DFT results

At the DFT (PBEsol) level, orthorhombic CuBiSF$_{2}$ in Cmcm shows a calculated largest E$_{g}$ near the Fermi energy of 1.589 eV and a calculated energy separation between the highest filled and lowest empty states of 1.589 eV.
According to HSE06 hybrid DFT, CrB-type MnB (remark: doubtful: it includes the strain energy of another functional's geometry) has a ΔH$_{f}$ of -0.1 eV atom⁻¹. Experiment gives MnB (Pnma) a formation enthalpy of -75.3 kJ/mol (298 K).
At the SevenNet-0 (machine-learned potential) level, a neutral S vacancy (site 1 of 3) in W3MoS3Te5 in P1 (24-atom cell, from the pure elements) (remark: doubtful: it includes the strain energy of another functional's geometry) shows a formation enthalpy of 2.8 eV.
At the mBEEF level, a neutral lanthanum vacancy (V$_{La}$) in rhombohedral La$_{2}$ZnCrO$_{6}$ in R$\bar{3}$ (pure-element reservoirs, 40-atom supercell) (remark: doubtful: it includes the strain energy of another functional's geometry) shows a formation enthalpy of 9.9 eV.
At the DFT (PBEsol) level, a substitutional carbon impurity at the germanium site (C$_{Ge}$) in tetragonal GeS$_{2}$ in I$\bar{4}$2d (1 of 10 replaced) shows a substitution energy of 2.7 eV.
According to PBEsol+U, FeVO$_{4}$-IV(001) (7.1 Å thick film) (remark: not the ground state) has an E$_{vac}$ − E$_{VBM}$ of 6.3 eV.
At the DFT (PBEsol) level, CsTiTeSe in Cc shows a V/N of 37 Å³/atom.
At the r2SCAN meta-GGA level, palmierite-type Sr$_{3}$V$_{2}$O$_{8}$ shows a calculated band gap of 4.0 eV. In the lab, it shows an optical gap of 3.75 eV (powder, diffuse reflectance edge).